Simulation summary

With DFT-PBEsol, we obtain for BiRuO3 (space group R3m) an electronic DOS in a window of about ±0.2 eV centered on the Fermi energy of 0.592 states/eV per atom, a spin polarization around the Fermi energy of 1.81 % and a largest local spin magnetic moment μ_spin of 0.133 μB. Calculations on NiSi (space group Pmmn) (at 4 GPa) with DFT-PBE yield a volume of 11 Å³ per atom. Experiment gives NiSi (Pnma) at ambient pressure a volume of 12.09 Å³/atom (diffraction). With DFT-r2SCAN, we obtain for calcite-type lutetium borate (-2% biaxial strain in the (0001) plane) a strain perpendicular to the (0001) plane of 2.566 %. Calculations on Pb2SnSe2Te (space group I4mm) (-1.5% uniaxial strain along [100]) with DFT-PBE yield a volume of 31 Å³ per atom.